{"formula": "indium monoantimonide-I", "xc": "HSE", "calculated energy gap [eV]": 0.4, "experiment": "band gap 0.16 eV"}
{"formula": "Li₄Au₂GaPb", "sg": "R3m, no. 160", "case": "lead-site tin, 1/4 substitution", "xc": "GGA-PBE", "cell parameter a [angstrom]": 4.548, "unit cell dimension c [angstrom]": 22.62, "⟨d⟩ from the doped site to its 14 NNs [angstrom]": 3.002, "atomic volume change ΔΩ/Ω0 [%]": -1.112}
{"formula": "ZrSiC₂", "sg": "P3m1, no. 156", "case": "carbon-site arsenic (site 6 of 6), 1/18 substitution", "xc": "GGA-PBEsol", "remark": "doubtful: the moment doesn't fit the electron count, so bands are partly filled on this k-mesh", "total spin magnetic moment of the cell [μ_B]": 0.624, "largest local spin magnetic moment μ_spin [μ_B]": 0.093}
{"formula": "GeSiO₄(010) surface", "sg": "Cmmm, no. 65", "case": "thickness t = 6.1 Å", "xc": "GGA-PBE", "ionization potential (IP) [eV]": 7.9}
{"formula": "CoCu(001) surface", "sg": "Pmmn, no. 59", "case": "thickness t = 10.0 Å", "xc": "GGA-PBEsol", "average nearest-neighbor distance [angstrom]": 2.413, "vertical distance between the film's topmost and bottommost nuclei [angstrom]": 8.705, "shortest interatomic distance d_min [angstrom]": 2.395}
{"formula": "Pb₂ZrTiO₆ (lead zirconate titanate 50/50)", "sg": "Pmm2, no. 25", "case": "oxygen-site chlorine (next to 2 Ti), 1/24 substitution", "xc": "LDA", "remark": "doubtful: it includes the strain energy of another functional's geometry", "ΔE_sub [eV]": 3.0}
{"formula": "Cs₅AgS₃", "sg": "P-62m, no. 189", "xc": "HSE06+D3(BJ)", "calculated energy gap [eV]": 1.8}
{"formula": "Si₃GeSn₂", "sg": "P1, no. 1", "case": "neutral antisite tin on the silicon sublattice (site 4 of 6), 24-site supercell, all Δμ = 0 relative to the elemental phases", "xc": "LAK", "remark": "doubtful: it includes the strain energy of another functional's geometry", "formation enthalpy [eV]": 0.3}